Calculated properties

defect chalcopyrite HgIn2Te4 [I-4]; r2SCAN+D4; ΔH_f: -0.40 eV atom⁻¹
neodymium scandium oxide (NdScO₃) [Pnma, No. 62]; HSEsol; optical dielectric constant: 4.28
thallium bismuth ditelluride (TlBiTe₂) [R-3m, No. 166]; HSE; calculated minimum direct band gap: 0.76 eV
Li2In2GeS6 [Cc]; PBE0; calculated bandgap: 3.87 eV [experiment: band gap 3.45 eV]
rocksalt muriate of potash [Fm-3m, No. 225]; r2SCANh; optical dielectric constant: 2.22 [experiment: electronic permittivity 2.13 (rock-salt, square of optical refractive index)]
rocksalt calcium monotelluride [Fm-3m, No. 225]; PBE+D3; bulk elastic modulus: 41 GPa [experiment: bulk modulus 41.8 GPa (rocksalt)]
Ca3Al2Si3O12 [Ia-3d]; r2SCAN0; unit-cell parameter a: 11.786 Å [experiment: a = 11.851 Å (grossular, synthetic)]
cubanite (Fe₂CuS₃) [Pnma, No. 62]; AM05 (remark: it relaxed far from the starting structure); V/N: 14.9 Å³/atom [experiment: volume 18.68 Å³/atom (diffraction)]
MoPt2-type Pt₂V; r2SCAN-L; unit-cell parameter a: 2.746 Å; lattice parameter b: 3.802 Å; c lattice constant: 8.451 Å [experiment: a = 2.724, b = 8.302 Å (X-ray powder diffraction, on the paper's own axes)]
B1 yttrium monoantimonide; PBE+D3; ΔH_f: -1.21 eV atom⁻¹ [experiment: formation enthalpy -249.3 kJ/mol (powder, high-temperature direct synthesis calorimetry)]
Ag₈SiS₆ [Pna2₁, No. 33]; HSE06+D3; unit-cell parameter a: 14.867 Å; lattice parameter b: 7.315 Å; c lattice constant: 10.384 Å [experiment: a = 15.058, b = 7.436, c = 10.541 Å (298 K, powder XRD, on the paper's own axes)]
EuSe2 [I4/mcm]; r2SCANh; V/N: 26.6 Å³/atom